Calculated properties

Calculations on MgZnSnO4 (Cm) with r²SCAN0 yield a calculated bandgap of 4.68 eV.
Calculations on TiNbGa2As2 (P4mm) (on the lattice of TiNbSi2As2) with rev-vdW-DF2 yield a calculated bandgap of 0.00 eV.
With HSE12s, we obtain for Ni5Cu7 (Cmmm) a calculated bandgap of 0.00 eV.
Experimentally, unstrained RbCdCO3F (P-6m2) has an optical gap of 5.05 eV (powder, diffuse reflectance). With HSE06@PBE, we obtain for RbCdCO3F (P-6m2) (on the lattice of KCdCO3F) a calculated bandgap of 3.74 eV.
With DFT-LDA, we obtain for Ca2LaPt2PdGa3 (Amm2) a calculated bandgap of 0.00 eV.
With DD-r²SCANH, we obtain for HfZrSeO5 (Pm) a calculated bandgap of 2.25 eV.
Calculations on La2PdNiBi2 (P-6m2) with HSE06 hybrid DFT yield a calculated bandgap of 0.00 eV.
Calculations on Sc2Si4O11 (P-1) (at 1.5 GPa) with HSE06+D3(BJ) yield a calculated bandgap of 6.02 eV.
Calculations on Sb3TeS2 (P-3m1) with HSE06+D3(BJ) yield a calculated bandgap of 0.45 eV.
With GW (G0W0@r²SCAN), we obtain for GeI3 (R-3) a calculated bandgap of 3.91 eV.
Calculations on C2H10N2OSe3W (P2_1/c) (on the lattice of C2H10N2OS3W) with HSE06+D3 yield a calculated bandgap of 2.75 eV.
With HSE06 hybrid DFT, we obtain for Ni2Al3 (P-3m1) (on the lattice of Rh2Al3) a calculated bandgap of 0.00 eV.
With r²SCAN+rVV10, we obtain for CaPd4O8 (R-3m) (-1.5% biaxial strain in the (0001) plane) a calculated bandgap of 0.00 eV.
With HSE06 hybrid DFT, we obtain for In4SiGeS10 (P1) a calculated bandgap of 2.79 eV.
With DFT-LDA, we obtain for Al3NP2 (P3m1) (remark: doubtful: the gap is so narrow that the bands may be crossed or inverted) a calculated bandgap of 0.09 eV.
Calculations on Ag2ReF6 (P-3m1) with HSE06 hybrid DFT yield a calculated bandgap of 2.64 eV.